Computed values

BaCeO3 [Imma] | HSE | calculated band gap: 4.1 eV; vs measured: BaCeO3 (Pnma): band gap = 4.1 eV (optical absorption)
GaOI [P4/nmm] | HSE | calculated band gap: 1.1 eV
SnFe₂Nb₂Te [I4̄2d] | HSE | calculated band gap: 1.3 eV
Mg₂BN₂Cl [Imm2] | HSE | calculated band gap: 4.9 eV
GeSbO₃Br [R3m] | HSE | calculated band gap: 5.0 eV
InZnPS [I2₁2₁2₁] | DD-RSH-CAM with spin-orbit coupling | calculated band gap: 2.1 eV
Mn₉ScSi₆ [Amm2] | r²SCAN | calculated band gap: 0.0 eV
V2O5 [C2/m] | HSE | calculated band gap: 3.5 eV; vs measured: V2O5 (Pmmn): optical gap = 2.31 eV (powder, diffuse reflectance)
BaGe₇P₁₂ [R3̄] | HSE | calculated band gap: 1.6 eV; vs measured: band gap = 1.6 eV (powder, diffuse reflectance)
RhSi₃P₃ [R3m] | HSE | calculated band gap: 1.1 eV
ScLuLi₂O₄ [I4̄m2] | DD-r2SCANH with spin-orbit coupling | calculated band gap: 7.1 eV
MnLaOTe [P2₁/m] | r2SCAN+rVV10 | calculated band gap: 0.0 eV